[PBE] GaInO3 (space group R-3): volume per atom = 12 Å3/atom; vs measured: GaInO3 (P63/mmc): volume = 11.42 Å³/atom (diffraction)
[MEAM (force field)] Mn2FeCo (space group Immm): volume per atom = 12 Å3/atom
[rev-vdW-DF2] BAs (boron monoarsenide) (space group #187): volume per atom = 18 Å3/atom; vs measured: BAs (F-43m): volume = 13.63 Å³/atom (diffraction)
[PBE] InB2Al3N6 (space group P1): volume per atom = 10 Å3/atom
[r2SCAN] B2 CoAl (space group Pm-3m): volume per atom = 11 Å3/atom
[r2SCAN] AlAs₆Ga₂In₃ (space group #1): volume per atom = 25 Å3/atom
[PBE] AgIr₃ (space group #221): volume per atom = 15 Å3/atom
[PBE] NiAs-type chromium monoselenide (remark: not the ground state): volume per atom = 19 Å3/atom; vs measured: volume = 17.69 Å³/atom (diffraction)
[MACE-MPA-0 (machine-learned potential)] vacancy-ordered double perovskite cesium hexachlorotungstate(IV): volume per atom = 34 Å3/atom; vs measured: volume = 29.87 Å³/atom (293 K, diffraction)
[rigid-ion Morse (force field)] SnO₂ (stannic oxide) (space group #180): volume per atom = 24 Å3/atom; vs measured: SnO2 (P42/mnm): volume = 11.97 Å³/atom (diffraction)
[PBE] Al₂CoFe (space group #225): volume per atom = 12 Å3/atom
[LDA] HfS₃ (hafnium trisulphide) (space group #11): volume per atom = 19 Å3/atom
[PET-OMat-S (machine-learned potential)] ordered W₀.₅Mo₀.₅GeSi (space group #38): volume per atom = 14 Å3/atom
[MACE-MPA-0 (machine-learned potential)] ordered Zr₀.₅Ti₀.₅ (space group #12): volume per atom = 20 Å3/atom
[PBE] ordered SnS₁.₂₅Te₀.₂₅Se₀.₅ (space group #8): volume per atom = 27 Å3/atom
[MACE-MPA-0 (machine-learned potential)] hcp ruthenium metal: volume per atom = 14 Å3/atom; vs measured: volume = 13.55 Å³/atom (diffraction)
[r2SCAN+rVV10] Sn2SeS3 (space group P-3m1): volume per atom = 24 Å3/atom
[PET-OMAD-S (machine-learned potential)] CrB-type HfNi: volume per atom = 16 Å3/atom
[EAM (force field)] Ag (elemental silver) (space group #225): volume per atom = 17 Å3/atom; vs measured: volume = 17.05 Å³/atom (293 K, diffraction)
[r2SCAN] F₆InSc (space group #148): volume per atom = 15 Å3/atom
[PET-OMAD-S (machine-learned potential)] Ge₃Pd₂Pt₄ (space group #38): volume per atom = 15 Å3/atom
[PET-MAD-S 1.6 (machine-learned potential)] AlB₂N₂P (space group #44): volume per atom = 13 Å3/atom
[PET-OMat-S+D3(BJ) (machine-learned potential)] ordered Cd₀.₅Zn₀.₅S (space group #115): volume per atom = 22 Å3/atom
[PBEsol] Si₄TiV (space group #38): volume per atom = 13 Å3/atom
[LDA] MnZnS2 (space group P4/mmm): volume per atom = 15 Å3/atom
[SevenNet-l3i5+D3(BJ) (machine-learned potential)] ordered In₀.₅Ga₀.₅Se (space group #186): volume per atom = 27 Å3/atom
[PBE+D3(BJ)] TiMo2ReS8 (space group Pmm2): volume per atom = 17 Å3/atom
[PET-OMat-S (machine-learned potential)] GaHf₂Zr (space group #25): volume per atom = 21 Å3/atom
[PBE+D3(BJ)] ordered Ta₀.₅Nb₀.₅WS₄ (space group #25): volume per atom = 18 Å3/atom
[MACE-MPA-0+D3(BJ) (machine-learned potential)] Ga3Al3As3SbP2 (space group P31m): volume per atom = 23 Å3/atom
[PBEsol] ordered Mg₀.₂₅Cd₀.₇₅O (space group #38): volume per atom = 15 Å3/atom
[PBEsol] CdZnTe2 (space group P3m1): volume per atom = 31 Å3/atom